Calculated properties

Crystal & Symmetry & Theory & Remark & Result & measured \\
\hline
Bi1 Ti1 Zr1 & I4/mmm & DFT (PBE) & - & shear modulus G 32 GPa; Young's modulus 86 GPa & - \\
Ruddlesden-Popper Sr$_{2}$MnO$_{4}$ & - & r²SCAN+rVV10 & - & maximum local magnetic moment 2.41 Bohr magnetons; μ_0M_s 0.00 T; lowest energy among non-FM spin configurations, referenced to FM -74 meV per magnetic atom & ordered moment 2.42 μB (K2NiF4 type, for Mn, along c, neutron diffraction) \\
FeAlBO4 & Pnma & r²SCAN+U & - & maximum local magnetic moment 3.45 Bohr magnetons; μ_0M_s 0.00 T; lowest energy among non-FM spin configurations, referenced to FM -11 meV per magnetic atom & - \\
Al1 As3 Ba3 & Cmce & r2SCAN meta-GGA & - & V/N 33 Å3/atom & volume 32.33 Å³/atom (200 K, diffraction) \\
B1 Cl2 Cs1 O3 Zn2 & R32 & r²SCAN+rVV10 & - & formation enthalpy -2.1 eV per atom & - \\
SrCaTiO4 & Aem2 & HSE06 hybrid DFT & - & calculated band gap E$_{g}$ 3.6 eV & - \\
Br3 Co2 Cs8 S6 & P1 & r²SCAN+rVV10 & the magnetic order is undecided & net magnetic moment μ 0.0 μB per atom & - \\
B3 Fe1 V1 & Cmcm & DFT (PBE) & - & net magnetic moment μ 0.0 μB per atom & - \\